Computed values

Within PET-OMat-S (machine-learned potential), O6 Pb2 Ru1 Ta1 in Fm-3m, #225 (remark: without LO-TO splitting) is found to have an ω$_{max}$(Γ) of 767 1/cm.

cubic SrTiO$_3$ was studied in WC, where its mean atomic volume equals 11.8 Å^3/atom. Experiment gives SrTiO3 (Pm-3m) a volume of 11.91 Å³/atom (diffraction).

Within PET-OMat-S (machine-learned potential), MnGa2PbO6 in P-6m2 is found to have a wavenumber of the lowest-lying optical phonon at the Brillouin zone centre (negative if imaginary) of -179.1 1/cm.

Within LDA, Al2 C1 Ge1 Mg1 in P3m1, #156 (uniaxial strain ∥ [0001]: -2.4%) is found to have a mean atomic volume of 14.8 Å^3/atom.

Hf1 Mo1 N2 in P-6m2, #187 (uniaxial strain ∥ [1-100]: -1%) was studied in PBE, where its cell parameter a equals 2.938 Å, its c lattice constant equals 5.834 Å, its ρ equals 11.44 g/cm³, its mean NN distance equals 2.201 Å, its d$_{min}$(N–first shell) equals 2.165 Å and its longest N–neighbour distance in the first coordination sphere equals 2.317 Å.

Ag1 Ga1 S1 Se1 in I2$_1$2$_1$2$_1$, #24 (-3% (001) biaxial strain) was studied in PBEsol, where its harmonic mean of the directional hole effective masses equals 0.198 m_e, its strain energy equals 8.473 meV/atom and its ⟨σ$_∥$⟩ (tension positive) equals -1.980 GPa.

ordered Cd$_2$Sn$_{0.5}$Si$_{0.5}$O$_4$ in I-4, #82 (uniaxial strain ∥ [001]: -0.75%) was studied in PET-MAD-S 1.6 (machine-learned potential), where its mean atomic volume equals 14.7 Å^3/atom.

Within PW91, Co2 O1 S1 in P-6m2, #187 (P = 5 GPa) (remark: doubtful) is found to have an average DOS within approximately ±0.2 eV of the Fermi level of 0.550 states/eV per atom.